formula, symmetry, case, functional, remark, result, experiment
SrCu2O2 (strontium copper oxide), #141, biaxially strained by -2% in the (100) plane, r²SCAN, -, reciprocal of the direction-averaged inverse hole effective mass 0.747 m₀; strain energy per atom 7.405 meV atom⁻¹; mean in-plane stress (negative in compression) -3.962 GPa, -
La4OPTe2, #10, -, BEEF-vdW, -, average DOS within approximately ±0.2 eV of the Fermi level 0.497 states/eV per atom, -
GeMg2O4, #122, -, GGA-PBEsol, without LO-TO splitting, highest optical phonon frequency at Γ 754 1/cm, "GeMg2O4 (Fd-3m): highest zone-centre phonon 777 cm⁻¹ (powder, Raman)"
TiVFeCo, F-43m, -0.8% biaxial strain in the (001) plane, MACE-MPA-0 (machine-learned potential), -, strain energy per atom 0.672 meV atom⁻¹; mean in-plane stress (negative in compression) -1.056 GPa, -
VSi (vanadium silicide), #198, -, RPA@r²SCAN, -, formation energy per atom -0.4 eV/atom, -
PtPd2Cu9 intermetallic, #123, -, GGA-PBEsol, -, average DOS within approximately ±0.4 eV of the Fermi level 0.406 states/eV per atom, -
MgB4 (magnesium boride), #62, biaxially strained by +2.4% in the (001) plane, HSE06, -, calculated band gap 0.6 eV, -
palmierite-type Ba3Nb2O8, R-3m, +1% biaxial strain in the (0001) plane, r²SCAN, -, cell parameter a 6.120 angstrom; lattice parameter c 21.21 angstrom; mass per unit volume 5.255 g cm⁻³; mean nearest-neighbour distance 2.029 angstrom; minimum first-shell distance around Ba 2.560 angstrom; longest center-to-vertex distance in the Ba coordination polyhedron 2.786 angstrom, "unstrained Ba3Nb2O8 (R-3m): a = 6.048, c = 21.289 Å (diffraction)"